According to PBEsol0, Ge3PbSi3Sn (#6) ((001)-plane biaxial strain: +1.6%) has a calculated minimum direct energy gap of 0.771 eV, a strain energy of 7.505 meV per atom and a mean in-plane stress σ_∥ (positive = tensile) of 2.851 GPa. According to TASK, BrClLuScTe2 (#25) has a calculated minimum direct energy gap of 1.666 eV. At the GW (G0W0@r²SCAN) level, Al3InP3Sb (#156) shows a calculated minimum direct energy gap of 1.328 eV. According to r²SCAN+D3(BJ), AlGaTe2 (#8) has a calculated minimum direct energy gap of 1.683 eV. At the HSE06 level, antifluorite dimagnesium silicide ((110)-plane biaxial strain: +1.5%) shows a calculated minimum direct energy gap of 2.272 eV, a strain energy of 3.984 meV per atom and a mean in-plane stress σ_∥ (positive = tensile) of 1.953 GPa. Experiment gives unstrained Mg2Si (Fm-3m) a smallest direct gap of 2.17 eV. According to DD-r²SCANH, MgZn3Se3Te (Amm2) (+3% biaxial strain in the (001) plane) has a calculated minimum direct energy gap of 2.615 eV. At the evGW0@r²SCAN level, ClI3S4Sb4 (#8) shows a calculated minimum direct energy gap of 1.647 eV. At the PBEsol level, AsP2RbZn4 (#123) shows a calculated minimum direct energy gap of 0.205 eV. According to HSE06, BeCd3SeTe3 (#8) (in the BeZn3SeTe3 lattice) has a calculated minimum direct energy gap of 1.926 eV. At the N12-SX level, AlAs3In3Sb (#25) (pressurized to 1.5 GPa) shows a calculated minimum direct energy gap of 0.744 eV. At the r²SCAN level, InN2Sc (#166) shows a calculated minimum direct energy gap of 2.983 eV. According to r²SCAN, TlBiS2 (thallium bismuth disulfide) (#160) (in the TlBiSe2 lattice) has a calculated minimum direct energy gap of 1.277 eV. In the lab, unstrained TlBiS2 (R-3m) shows a band gap of 0.4 eV. According to N12, Cl6GeK2 (#87) (shear strain of +1.5% between the [100] and [001] directions) has a calculated minimum direct energy gap of 2.102 eV. At the PBEsol level, Ca4Cl5P (#12) (+1% [100] uniaxial strain) shows a calculated minimum direct energy gap of 1.834 eV. At the GW (G0W0@HSE06) level, CsSeTeY (#160) shows a calculated minimum direct energy gap of 3.110 eV. According to LDA, Bi2Ge2S5 (#164) has a calculated minimum direct energy gap of 0.304 eV. According to TASK, SSeW (#156) has a calculated minimum direct energy gap of 1.343 eV. Experimentally, SSeW (alloy, P63/mmc) has an optical gap of 1.77 eV (1 layer, micro-photoluminescence peak). At the PBEsol level, AgBiS4Sn (#74) (remark: doubtful: the gap is so narrow that the bands may be crossed or inverted) shows a calculated minimum direct energy gap of 0.503 eV. According to M08-HX, AlGa2P3 (#119) (pressurized to 3 GPa) has a calculated minimum direct energy gap of 4.516 eV. At the HSE06 level, B8 magnesium telluride ((11-20)-plane biaxial strain: -1.5%) shows a calculated minimum direct energy gap of 2.680 eV. Experimentally, unstrained MgTe (F-43m) has a band gap of 3.6 eV. At the HSE12s level, PbSnO3 (R3m) shows a calculated minimum direct energy gap of 4.649 eV. Measurements on PbSnO3 (Fd-3m) find a band gap of 2.8 eV (powder, UV-vis diffuse reflectance). At the RS-DDH level, Al5NP4 (#82) shows a calculated minimum direct energy gap of 2.330 eV. At the HISS level, AlInGa2N3As (Cm) shows a calculated minimum direct energy gap of 1.522 eV. According to PBE0, zinc-blende GaSb (F-43m) (+2.4% shear strain between [001] and [110]) has a calculated minimum direct energy gap of 1.358 eV, a strain energy of 2.367 meV per atom and a shear stress of 1.114 GPa. When unstrained GaSb (zincblende, F-43m) is measured, the band gap is 0.7 eV (300 K). According to vdW-DF-cx, Mg4S3Se2Zn (#160) ((0001)-plane biaxial strain: +1%, cell clamped out of plane) has a calculated minimum direct energy gap of 2.226 eV. At the SCAN0 level, GeP3SbSiZn2 (#1) shows a calculated minimum direct energy gap of 2.335 eV. According to HSE06, Cl3H4NPb (#146) has a calculated minimum direct energy gap of 3.757 eV. According to r²SCANh, CaGe3S4 (#6) ((010)-plane biaxial strain: -2.4%) has a calculated minimum direct energy gap of 0.948 eV. At the sX-LDA level, BN (F-43m) (+1.5% shear strain between [110] and [001]) shows a calculated minimum direct energy gap of 10.33 eV. Experiment gives BN (hexagonal (h-BN), P63/mmc) a smallest direct gap of 6.45 eV (film, doped, 300 K, photocurrent excitation spectroscopy). At the r²SCAN+rVV10 level, AlIn3O6 (#146) shows a calculated minimum direct energy gap of 2.558 eV. According to r²SCAN, Cd2SSeTe2Zn2 (#6) has a calculated minimum direct energy gap of 0.607 eV. At the evGW0@r²SCAN level, AlMgRhTi (#216) shows a calculated minimum direct energy gap of 1.647 eV.